Computed values

## hexagonal Zr₃RhSi₃Ge₂ (space group P-62m, hexagonal)
PBEsol results
lowest optical phonon frequency at Γ (imaginary shown as negative): -72.38 cm-1

## rhombohedral SrCoF₆ (space group R-3m, rhombohedral), under uniaxial strain of +0.75% in the [1-100] direction
PBEsol results
remark: doubtful
atomic volume: 12.1 Å3/atom

## monoclinic Ba₂SeS₅ (space group C2, monoclinic)
PBEsol results
remark: doubtful: the cell and its end members may not have kept one structure
enthalpy of mixing ΔH_mix from the Aea2 end members BaS₃ and BaSe₃: -3.933 meV atom⁻¹

## rhombohedral Ba₃GeS₄O (space group R3m, rhombohedral)
MN12-SX results
calculated Eg (direct): 3.213 eV
experiment: Ba3GeS4O (orthorhombic antiperovskite-type, Pca21): band gap 3.63 eV (powder, diffuse reflectance spectroscopy)

## tetragonal Li₃Hg₂In₃Te₈ (space group P-4, tetragonal)
SevenNet-l3i5 (machine-learned potential) results
Hill-averaged shear modulus GH: 11.27 GPa
polycrystalline Young's modulus (Hill): 29.52 GPa
c11: 34.61 GPa
c12: 20.69 GPa
c13: 21.37 GPa
c33: 36.68 GPa

## orthorhombic AlBN₂ (space group Pmn2₁, orthorhombic)
r2SCAN results
crystallographic density Dx: 3.409 g/cc
average nearest-neighbour interatomic distance: 1.635 Å
unit cell dimension a: 2.830 Å
length of lattice vector b: 5.017 Å
length of lattice vector c: 4.516 Å
average distance from the N site to its first coordination shell: 1.642 Å

## cubic Ni₇Ag (space group Fm-3m, cubic), keeping the Pd₇Ag lattice
MACE-MPA-0 (machine-learned potential) results
lowest optical phonon frequency at Γ (imaginary shown as negative): -74.18 cm-1

## Ba3LaO4 (space group C2/m), -3% biaxial strain in the (001) plane
HISS results
average DOS within approximately ±0.2 eV of the Fermi level: 0.209 states/eV per atom
strain energy: 20.00 meV atom⁻¹
average of the two in-plane principal stresses (tension taken as positive): -5.697 GPa